{"compound": "monoclinic Cd7ZnS2Se6", "space_group": "Pm, monoclinic", "system": "arsenic substituting for sulfur (As_S) (next to 3 Cd and 1 Zn), 1 in 4", "method": "HSE06", "computed gap between filled and empty levels [eV]": 0.000, "net spin moment of the cell [μB]": 1, "largest spin moment on one atom [μB]": 0.315}
{"compound": "monoclinic Co8NiPt2", "space_group": "Cm, monoclinic", "method": "SOGGA", "density of states within about 0.4 eV of the Fermi level [states/eV per atom]": 1.135, "spin polarisation near the Fermi level [%]": -64.07, "largest spin moment on one atom [μB]": 1.754}
{"compound": "orthorhombic Zr5Sc3Si", "space_group": "Fmm2, orthorhombic", "method": "optB88-vdW", "computed band gap [eV]": 0.00}
{"compound": "tetragonal BaIrPtGa2", "space_group": "P4/nmm, tetragonal", "system": "(100) surface, 4.4 Å film", "method": "optB88-vdW", "work function [eV]": 2.92}
{"compound": "tetragonal Nb8Ni", "space_group": "I4/mmm, tetragonal", "system": "(110) surface, 20.3 Å film", "method": "PBEsol", "work function [eV]": 4.73}
{"compound": "cubic Ba2TiTaO6", "space_group": "Fm-3m, cubic", "system": "tungsten substituting for tantalum (W_Ta), 1 in 4", "method": "WC", "remark": "doubtful: it includes the strain energy of another functional's geometry", "substitution energy [eV]": 2.67}
{"compound": "chalcopyrite CuAlS2", "space_group": "I-42d, tetragonal", "system": "titanium substituting for copper (Ti_Cu), 1 in 8", "method": "PBEsol", "remark": "doubtful: the moment doesn't fit the electron count, so bands are partly filled on this k-mesh", "net spin moment of the cell [μB]": 2.852, "largest spin moment on one atom [μB]": 1.510}
{"compound": "monoclinic In4GaP4Sb", "space_group": "Cm, monoclinic", "system": "selenium substituting for phosphorus (Se_P) (site 2 of 4), 1 in 12", "method": "optB88-vdW", "remark": "doubtful: it includes the strain energy of another functional's geometry", "substitution energy [eV]": 0.10}
{"compound": "monoclinic Ba2Al", "space_group": "C2/m, monoclinic", "system": "(010) surface, 4.5 Å film", "method": "r2SCAN", "density of states within about 0.2 eV of the Fermi level [states/eV per atom]": 1.641}
{"compound": "Ba4NiSbO8", "space_group": "Cmmm", "system": "neutral O vacancy (next to 1 Sb), 28-atom cell", "method": "LDA+U", "remark": "doubtful: the moment doesn't fit the electron count, so bands are partly filled on this k-mesh", "net spin moment of the cell [μB]": 2.679, "largest spin moment on one atom [μB]": 1.425}
{"compound": "orthorhombic perovskite ScAlO3", "system": "arsenic substituting for aluminum (As_Al), 1 in 8", "method": "HSE06", "lattice constant a [Å]": 5.258, "lattice constant b [Å]": 7.328, "lattice constant c [Å]": 4.957, "mean distance from the doped site to its 6 nearest neighbours [Å]": 2.067, "change in volume per atom [%]": 3.259}
{"compound": "rhombohedral NbCo3", "space_group": "R-3m, rhombohedral", "method": "SevenNet-l3i5 (machine-learned potential)", "remark": "without LO-TO splitting", "top optical phonon [cm-1]": 277}
{"compound": "tetragonal Ti2FePdSb2", "space_group": "I-42d, tetragonal", "method": "HSE06", "density [g/cm³]": 7.793, "mean distance to the nearest neighbour [Å]": 2.550, "lattice constant a [Å]": 6.006, "lattice constant c [Å]": 11.85, "mean distance from Pd to its 8 nearest neighbours [Å]": 2.646}
{"compound": "BaGe7P12", "space_group": "R-3", "system": "Sb substituting for Ge (6-fold site), 1 in 14", "method": "HSE06", "computed widest gap near the Fermi level [eV]": 1.200, "computed gap between filled and empty levels [eV]": 0.000, "experiment": "undoped BaGe7P12 (R-3): band gap = 1.6 eV (powder, diffuse reflectance)"}
{"compound": "rhombohedral VTa2NbC4", "space_group": "R3m, rhombohedral", "system": "neutral vacancy on the niobium sublattice (v_Nb), 32-atom cell", "method": "PBEsol", "density of states within about 0.4 eV of the Fermi level [states/eV per atom]": 0.351}
{"compound": "orthorhombic Zn3S2Te", "space_group": "Imm2, orthorhombic", "method": "MS1", "remark": "doubtful", "hole mass (harmonic mean over directions) [m_e]": 0.502}